Simulation summary

r²SCAN+rVV10 predicts that orthorhombic Pd1 Se1 Si1 [Pca2_1, no. 29] has a G of 63 GPa and a Young's modulus of elasticity of 161 GPa. the study of adsorption in HSE06+D4 (starting from r²SCAN's structures) predicts that the (010) surface plane of monoclinic Ag1 O7 Sc1 V2 [P2_1/c, no. 14] (slab: large) has an energy of adsorption of OH from the D4-corrected HSE06 hybrid functional of 1.41 eV. DFT (r2SCAN) gives monoclinic C4 Nb1 Sc4 [C2/m, no. 12] a G of 108 GPa and a Young's modulus of elasticity of 263 GPa. hybrid DFT (HSE06) predicts that tetragonal Co1 Cs2 O2 [I4/mmm, no. 139] has a calculated Eg^dir of 3.33 eV. DFT (r2SCAN) predicts that rhombohedral Ca3 Na1 Si8 [R-3m, no. 166] has a bulk elastic modulus of 62 GPa. DD-RSH-CAM with spin-orbit coupling predicts that trigonal Ca2 Li2 Sn2 Te5 [P-3m1, no. 164] has a calculated bandgap energy of 1.61 eV. DFT (r2SCAN) gives the (120) surface plane of orthorhombic Al1 Ca2 O5 Sc1 [Pnma, no. 62] a surface energy γ of 1.54 J/m2. r²SCAN+rVV10 gives monoclinic Na1 Sb1 Te2 [C2/c, no. 15] a calculated bandgap energy of 0.40 eV. Measurements on Na1 Sb1 Te2 (alloy, Fm-3m) find a band gap of 0.47 eV.